NiN6H12O4 in C2/m / rev-vdW-DF2 / net spin moment: 0.1 Bohr magnetons per atom
tin copper oxide (Sn3CuO4) in P4mm / PBE+D3(BJ) / net spin moment: 0.1 Bohr magnetons per atom
L10 FeNi in P4/mmm, +2% biaxial strain in the (001) plane / r2SCAN meta-GGA / net spin moment: 1.8 Bohr magnetons per atom [experimental value: unstrained Fe0.5Ni0.5 (alloy, Fm-3m): saturation moment per atom = 1.65 μB (magnetisation)]
strontium cobalt arsenide (SrCo2As2) in I4/mmm / DFT (PBE) / net spin moment: 0.2 Bohr magnetons per atom